| Compound | Space group | System | measured | Theory | Remark | Result |
|---|---|---|---|---|---|---|
| CeNi2SiGe | I4mm | - | - | DFT-PBE | - | cell parameter a 4.086 Å; lattice parameter c 9.679 Å; ρ 7.362 g/cm3; average distance from each atom to its closest neighbor 2.491 Å; minimum distance between any two atoms 2.314 Å |
| InCo2ZrSc | Cmmm, No. 65 | - | - | DFT-PBE | - | calculated E_gap 0.0 eV |
| HgTe | F-43m | (110) surface, 4.6 Å film | bulk HgTe (F-43m): band gap 0 eV (a semimetal, at an unstated temperature) | DFT (r2SCAN) | - | calculated E_gap 1.6 eV |
| hexagonal LiO | P63/mmc | F substituting for O, 1 in 16 | - | DFT-PBE | - | cell parameter a 3.137 Å; lattice parameter c 7.964 Å; average distance from the dopant site to its nearest neighbor 1.968 Å; relative change in mean atomic volume 2.280 % |
| HfSi5N8 | I-4, No. 82 | neutral N vacancy defect (next to 3 Si), supercell of 28 atoms | - | DFT-PBEsol | - | mean outward relaxation of the nearest neighbours around the defect -0.011 Å; greatest distance moved by any host atom 0.187 Å |
| BiSb3Se2Te4 | Pm, No. 6 | - | - | SevenNet-0 (machine-learned potential) | - | bulk modulus B0 21 GPa |
| D019 Cd3Mg | - | - | - | AM05 | doubtful | density of states within about 0.4 eV of the Fermi energy 0.286 states/eV per atom |
| MoWS2Te2 | Cm, No. 8 | - | - | rev-vdW-DF2 | - | calculated E_gap 0.9 eV |
| Cu (copper) | - | film, in (001) orientation,, about 11 Å thick, with aluminum in place of the outermost copper | - | DFT-PBE | - | E_vac − EF 4.5 eV |
| GaSr6N5 | P6_3/mcm, No. 193 | - | a = 6.667, c = 13 Å (173 K, diffraction) | DFT-PBEsol | - | cell parameter a 6.630 Å; lattice parameter c 12.90 Å |
| BiAgOCl2 | Cmcm, No. 63 | isolated sheet, 1-layer-thick film | - | r²SCAN+D3(BJ) | - | E_vac − E_VBM 5.0 eV |
| Al2InSb3 | P1, No. 1 | neutral In vacancy defect (site 2 of 2), 24-atom supercell, referenced to the pure elements | - | DFT (LDA) | doubtful: it includes the strain energy of another functional's geometry | E_f 2.6 eV |